{"compound": "K₂SeO₄", "space_group": "No. 139", "method": "DFT-PBEsol", "mean atomic volume [Å³ per atom]": 13.6, "experiment": "K2SeO4 (Pnma): volume 17.19 Å³/atom (diffraction)"}
{"compound": "MgGeP₂O₈", "space_group": "No. 12", "method": "DFT (LDA)", "mean atomic volume [Å³ per atom]": 10.1}
{"compound": "anatase (TiO₂)", "system": "-0.75% [100] uniaxial strain", "method": "DFT-PBEsol", "mean atomic volume [Å³ per atom]": 11.3, "experiment": "unstrained TiO2 (I41/amd): volume 12.01 Å³/atom (diffraction)"}
{"compound": "Mg2Al5In", "space_group": "C222", "method": "hybrid DFT (HSE06)", "mean atomic volume [Å³ per atom]": 18.8}
{"compound": "NiPtRu₂", "space_group": "No. 65", "method": "hybrid DFT (HSE06)", "mean atomic volume [Å³ per atom]": 13.1}
{"compound": "Y2Ni4SnSi3", "space_group": "Amm2", "method": "DFT (r2SCAN)", "mean atomic volume [Å³ per atom]": 15.9}
{"compound": "OsLaSi₃", "space_group": "No. 107", "method": "optPBE-vdW", "mean atomic volume [Å³ per atom]": 18.8}
{"compound": "GaRh₆Mo", "space_group": "No. 123", "method": "DFT-PBEsol", "mean atomic volume [Å³ per atom]": 13.7}
{"compound": "AgZnPd₄Ca₄", "space_group": "No. 12", "method": "DFT (r2SCAN)", "mean atomic volume [Å³ per atom]": 21.5}
{"compound": "NbSi₃CGe₃", "space_group": "No. 25", "method": "PET-MAD-S 1.6 (machine-learned potential)", "mean atomic volume [Å³ per atom]": 19.0}
{"compound": "LaNiRuSi2", "space_group": "I-4m2", "method": "DFT-PBEsol", "mean atomic volume [Å³ per atom]": 16.6}
{"compound": "TlNaTe₂", "space_group": "No. 187", "method": "DFT (r2SCAN)", "mean atomic volume [Å³ per atom]": 36.1}
{"compound": "CdPSe3", "space_group": "R-3", "method": "r²SCAN+D3(BJ)", "mean atomic volume [Å³ per atom]": 24.7}
{"compound": "Pd₂NiTi", "space_group": "No. 123", "system": "at 6 GPa", "method": "DFT-PBEsol", "mean atomic volume [Å³ per atom]": 13.1}
{"compound": "InAuPdTi", "space_group": "No. 216", "method": "DFT-PBEsol", "mean atomic volume [Å³ per atom]": 16.8}
{"compound": "CdZn₂BeSe₄", "space_group": "No. 111", "method": "PET-OMAD-S+D3(BJ) (machine-learned potential)", "mean atomic volume [Å³ per atom]": 21.5}
{"compound": "GaCuNiLa", "space_group": "No. 160", "system": "+3% [11̄00] uniaxial strain", "method": "DFT-PBEsol", "mean atomic volume [Å³ per atom]": 18.5}
{"compound": "ZnAuCsTe₂", "space_group": "No. 67", "method": "PET-MAD-S 1.6 (machine-learned potential)", "mean atomic volume [Å³ per atom]": 34.8}
{"compound": "CuSc₂Mg₂", "space_group": "No. 139", "system": "-1% [100] uniaxial strain", "method": "DFT (LDA)", "mean atomic volume [Å³ per atom]": 19.2}
{"compound": "rutile SnO2", "space_group": "P42/mnm", "system": "at 10 GPa", "method": "rigid-ion Morse (force field)", "mean atomic volume [Å³ per atom]": 11.5, "experiment": "SnO2 (P42/mnm) at ambient pressure: volume 11.92 Å³/atom (diffraction)"}
{"compound": "VRb₂Cl₃F", "space_group": "No. 71", "system": "+2.4% [001] uniaxial strain", "method": "r²SCAN+D3(BJ)", "remark": "not the ground state", "mean atomic volume [Å³ per atom]": 25.1}
{"compound": "Ni₂Pt₃Co₃", "space_group": "No. 69", "method": "HSEsol", "mean atomic volume [Å³ per atom]": 12.9}
{"compound": "Al₅P₂As₃", "space_group": "No. 119", "method": "r²SCAN+D4", "mean atomic volume [Å³ per atom]": 21.7}
{"compound": "AlGaNSb", "space_group": "No. 31", "method": "hybrid DFT (HSE06)", "mean atomic volume [Å³ per atom]": 18.9}
{"compound": "V₂ZrScP₂", "space_group": "No. 107", "method": "hybrid DFT (HSE06)", "mean atomic volume [Å³ per atom]": 15.1}
{"compound": "Tl₂MgTe₄", "space_group": "No. 166", "method": "HSE06+D3(BJ)", "mean atomic volume [Å³ per atom]": 33.0}
{"compound": "MgGeN₂", "space_group": "No. 8", "method": "SevenNet-l3i5+D3(BJ) (machine-learned potential)", "mean atomic volume [Å³ per atom]": 11.8}
{"compound": "La₂MgGeO₆", "space_group": "No. 148", "system": "+2% [112̄0] uniaxial strain", "method": "hybrid DFT (HSE06)", "mean atomic volume [Å³ per atom]": 11.8}
{"compound": "ZnMgGe₂As₄", "space_group": "No. 82", "method": "PET-OMat-S (machine-learned potential)", "mean atomic volume [Å³ per atom]": 24.6}
{"compound": "Bi₃GaHf₂", "space_group": "No. 115", "system": "biaxially strained by -4.5% in the (001) plane", "method": "PET-MAD-S 1.6 (machine-learned potential)", "mean atomic volume [Å³ per atom]": 22.8}
{"compound": "Ni₂W", "space_group": "No. 71", "system": "biaxially strained by +2% in the (001) plane", "method": "SevenNet-0 (machine-learned potential)", "mean atomic volume [Å³ per atom]": 12.7}
{"compound": "V6CrMo3", "space_group": "Amm2", "method": "DFT (r2SCAN)", "mean atomic volume [Å³ per atom]": 13.7}